Formula  Symmetry  System  measured  Functional  Remark  Result
Pb<sub>3</sub>Sn  P4/mmm  -  -  r2SCAN+rVV10  -  shear modulus G 10 GPa; Young's modulus of elasticity 28 GPa
Cs<sub>2</sub>Rb<sub>8</sub>Cr<sub>11</sub>Te<sub>16</sub>(011) slab  P1  -  -  r2SCAN  -  surface energy σ 0.20 J/m²
Bi<sub>2</sub>SeS<sub>2</sub>  Pnma  -  -  r2SCAN  -  calculated density 6.87 g cm⁻³; formation energy with respect to competing phases 14 meV per atom; cohesive energy (E<sub>coh</sub>) 3.02 eV atom⁻¹
PbY<sub>2</sub>Mn<sub>3</sub>Te<sub>14</sub>  P4mm  -  -  r2SCAN+rVV10  -  calculated density 6.20 g cm⁻³; formation energy with respect to competing phases 108 meV per atom; cohesive energy (E<sub>coh</sub>) 3.42 eV atom⁻¹; density of states at the Fermi level 0.39 per eV per atom
Na<sub>3</sub>AsTe<sub>3</sub>  P2<sub>1</sub>3  -  -  r2SCAN+rVV10  -  mean atomic volume 30.0 Å^3/atom
Zn<sub>2</sub>BiSb<sub>3</sub>  P4<sub>1</sub>  temperature: 900, bands: hse06, doping: 19  -  Boltzmann transport with scattering in proportion to the density of states (r2SCAN's bands fitted to HSE06's, with spin-orbit coupling)  -  thermoelectric power for 10¹⁹ electrons/cm³ at 900 K in the DOS scattering model -444 μV K⁻¹; p-type Seebeck coefficient S (10¹⁹ cm⁻³, 900 K, DOS-proportional scattering) 385 μV K⁻¹
silicon(IV) selenide  Ibam  -  volume = 28.28 Å³/atom (diffraction)  HSE06+D3  -  mean atomic volume 26.3 Å^3/atom
LiAlSi(311) slab  F-43m  -  -  r2SCAN  perhaps lowered by a distortion  surface energy σ 0.70 J/m²
MgSc<sub>6</sub>SiO<sub>12</sub>  R-3  -  -  r2SCAN  -  calculated density 3.85 g cm⁻³; formation energy with respect to competing phases 42 meV per atom; cohesive energy (E<sub>coh</sub>) 6.85 eV atom⁻¹
C15 TaV<sub>2</sub>  -  -  -  G₀W₀@r2SCAN  -  G0W0 electron lifetime at 2 eV 9.3 fs; G0W0 electron inelastic mean free path at 2 eV 1.8 nm; G0W0 electron inelastic mean free path at 5 eV 0.4 nm; G0W0 quasiparticle lifetime of holes 2 eV below the Fermi level 2.4 fs; inelastic scattering length of holes at 2 eV in the G0W0 approximation 0.6 nm
Mn2Sb2O7  P31  -  -  r2SCAN+U  -  calculated VBM–CBM gap 0.99 eV
Ge<sub>13</sub>Te<sub>10</sub>S<sub>3</sub>  R3  -  -  HSE06  -  calculated E<sub>g</sub> (direct) 0.99 eV